DFT results

| Formula | Symmetry | Method | Result | measured |
|---|---|---|---|---|
| potassium iron sulfide KFeS<sub>2</sub> | #15 | DFT (r2SCAN) | volume 25.0 Å³ per atom | volume 24.80 Å³/atom (diffraction) |
| copper mercury ruthenium selenide Cu<sub>2</sub>HgRuSe<sub>4</sub> | #14 | r²SCAN+rVV10 | net spin moment 0.00 μB/atom | - |